DFT results

Task: estimate the PW91 result for WNb2Ta2C5 in R-3m, #166.
Answer: calculated band gap E_g 0.00 eV

Q: What does WC give for Co3IrSi4 in R3?
A: The calculated band gap E_g is 0.00 eV.

Task: estimate the HSE06 result for a nanosheet of Bi2MnS4.
Answer: calculated band gap E_g 1.86 eV

Task: estimate the HSE06 result for GaCuTe2 in I41/amd, #141.
Answer: calculated band gap E_g 0.00 eV
In experiments on GaCuTe2 (chalcopyrite, I-42d), the band gap is 1.24 eV.

Q: What does r2SCAN+rVV10 give for MoW6 in Fmmm, #69 (uniaxial strain ε = -0.75% along [010])?
A: The calculated band gap E_g is 0.00 eV.

Q: What does HSE06@PBE give for alpha-Ga2O3 in R-3c, #167 (uniaxial strain ε = -2.4% along [11-20])?
A: The calculated band gap E_g is 4.49 eV.
Experimentally, unstrained Ga2O3 (α, corundum, R-3c) has a band gap of 5.1 eV.

Q: What does PBE0@PBE give for ZrSnSi2O8 in P3m1, #156?
A: The calculated band gap E_g is 5.68 eV.

Task: estimate the PBEsol result for ZnCdMg4O6 in P2/m, #10 (at 8 GPa).
Answer: calculated band gap E_g 2.67 eV

Q: What does r²SCAN give for TaSiCSn in Pmm2, #25 (-1.5% strain along [001], no Poisson relaxation)?
A: The calculated band gap E_g is 0.00 eV.

Q: What does PBE+D3(BJ) give for CuSbF2Cl2 in Pmn21, #31?
A: The calculated band gap E_g is 0.97 eV.

Task: estimate the optB88-vdW result for Al6PAs3Sb2 in P3m1, #156 (at 4 GPa).
Answer: calculated band gap E_g 0.56 eV

Task: estimate the PBE0@PBE result for NbRb3O8 in I-42m, #121.
Answer: calculated band gap E_g 5.88 eV

Task: estimate the HSE06 result for WTiLi2O6 in R3, #146 (+2.4% strain along [0001], no Poisson relaxation).
Answer: calculated band gap E_g 4.27 eV

Task: estimate the r²SCAN result for CdCl2 in R-3m, #166 (uniaxial strain ε = +1% along [11-20]).
Answer: calculated band gap E_g 3.85 eV
When unstrained CdCl2 (R-3m) is measured, the band gap is 6.4 eV (single crystal, near-normal-incidence reflectance).

Task: estimate the PBE result for Pt3IrSi4 in Pm, #6 ([001], [010] shear strain component = +1.5%).
Answer: calculated band gap E_g 0.00 eV

Task: estimate the WC result for VKRb2F6 in Fm-3m, #225 (-3.6% strain along [111], no Poisson relaxation).
Answer: calculated band gap E_g 0.00 eV

Q: What does LDA give for SnFeRu2 in Fm-3m, #225 (+2.4% biaxial (001) strain at constant perpendicular cell length)?
A: The calculated band gap E_g is 0.00 eV.

Q: What does GW (G0W0 from LDA) give for MoWS2Se2 in P3m1, #156 (remark: doubtful)?
A: The calculated band gap E_g is 1.12 eV.
When MoWS2Se2 (alloy, P63/mmc) is measured, the optical gap is 1.74 eV (nanostructure, UV-Vis absorbance).

Q: What does HSE06@PBE give for SbNbO4 in Pnna, #52?
A: The calculated band gap E_g is 3.96 eV.
In experiments on SbNbO4 (Pna21), the band gap is 3.12 eV (powder).

Task: estimate the PBE result for CeO in Fm-3m (-1.5% biaxial strain in the (111) plane, other dimensions held).
Answer: calculated band gap E_g 0.00 eV

Q: What does r2SCAN+rVV10 give for InGa3Te4 in P3m1 (+2% uniaxial strain along [1-100])?
A: The calculated band gap E_g is 0.31 eV.

Q: What does PBE+D3(BJ) give for Sn2ZnMgO6 in R3, #146?
A: The calculated band gap E_g is 2.02 eV.

Task: estimate the PW91 result for IrNi2AgAl4 in P4/mmm.
Answer: calculated band gap E_g 0.00 eV

Task: estimate the HSEsol result for CaCdGeSe3 in P-6.
Answer: calculated band gap E_g 0.00 eV

Q: What does PBE give for a nanosheet of Sn3VS8 (biaxially strained in plane by +0.75%)?
A: The calculated band gap E_g is 0.00 eV.

Task: estimate the PBEsol result for AlInSc2O6 in R3, #146 (under biaxial strain of -2% in the (0001) plane).
Answer: calculated band gap E_g 4.10 eV

Task: estimate the HSE06 result for HfSi5N8 in I-4, #82.
Answer: calculated band gap E_g 4.69 eV

Q: What does PBE0 give for antiperovskite PbCa3O in Pm-3m, #221?
A: The calculated band gap E_g is 1.04 eV.

Task: estimate the HSE03 result for B2NP in R3m (+2% biaxial strain in the (0001) plane).
Answer: calculated band gap E_g 1.07 eV

Q: What does HSEsol give for Ti2CaBaO6 in P4mm, #99 (under biaxial strain of -3% in the (001) plane)?
A: The calculated band gap E_g is 3.17 eV.

Q: What does HSE06@PBE give for GaRbF4 in I-4m2, #119 (lattice fixed to that of CsGaF4)?
A: The calculated band gap E_g is 7.86 eV.

Q: What does PBE give for YNi2B2C in I4/mmm (+3% biaxial strain in the (110) plane)?
A: The calculated band gap E_g is 0.00 eV.
As measured, unstrained YNi2B2C (I4/mmm) has a band gap of 0 eV (a metal, no gap).